Simulation summary

Gd3YO6 (R-3, rhombohedral) was studied in a test of r2SCAN's magnetic order (no splitting calculated) (remark: not an altermagnet), where its HSE06 mean altermagnetic band splitting equals 0.000 eV.
Within r2SCAN+U, TiV2O4 (Cmmm, orthorhombic) is found to have a bulk elastic modulus of 127 GPa.
SrVO3 (P4/mbm) was studied in r2SCAN+U, where its density equals 5.39 g/cm³ and its decomposition energy (negative if stable) equals -4 meV/atom.
Y2MoO6 (I-42m, tetragonal) was studied in r2SCAN, where its mean atomic volume equals 14.2 A^3/atom. Experiment gives Y2MoO6 (C2/c) a volume of 12.70 Å³/atom (diffraction).
Within optB86b-vdW, Hf2CSb (P63/mmc) is found to have a formation enthalpy of -0.80 eV per atom.
SnVO4 (I41md, tetragonal) (double counting: following, bands: pbesol, kelvin: 600) was studied in PBEsol+DMFT at 600 K, where its magnetic-ion contribution to the states at the poorer edge of the DMFT gap (0 if there is no gap or a wide band sets it) equals 85 %.
Within G0W0 with the Bethe-Salpeter equation (from r2SCAN), Y2MgZrO6 (P21/c, monoclinic) is found to have a lowest direct exciton energy (G0W0+BSE) of 6.10 eV and a theoretical exciton binding energy included in the optical gap of 1.01 eV.
Ba3In2O5F2 (I4/mmm) was studied in r2SCAN, where its formation enthalpy equals -2.79 eV per atom.
Within r2SCAN+rVV10, a CuGaTeS(11-1) slab (Cc, monoclinic) is found to have a γ_surf of 0.57 J/m2.
Within r2SCAN, La3Ni2Sn3 (Cmcm, orthorhombic) is found to have a net magnetization of 0.00 μ_B/atom.
Within r2SCAN, a PdAu3(110) slab (I4/mmm, tetragonal) is found to have a work function Φ of 4.99 eV.
rock salt niobium monocarbide (Fm-3m, cubic) was studied in r2SCAN, where its net magnetization equals 0.00 μ_B/atom.
Within r2SCAN, an ordered Sr0.5Ca0.5Al2O4(100) slab (Imm2, orthorhombic) is found to have a γ_surf of 1.45 J/m2.
SrCuF4 (I4/mcm, tetragonal) was studied in r2SCAN+U, where its density equals 4.45 g/cm³ and its decomposition energy (negative if stable) equals -9 meV/atom.
Within r2SCAN+rVV10, hexagonal antiperovskite Ba3SbN is found to have a bulk elastic modulus of 31 GPa.
Within r2SCAN, a (101) slab of TiSb2 (titanium diantimonide) (I4/mcm, tetragonal) is found to have a work function Φ of 4.31 eV.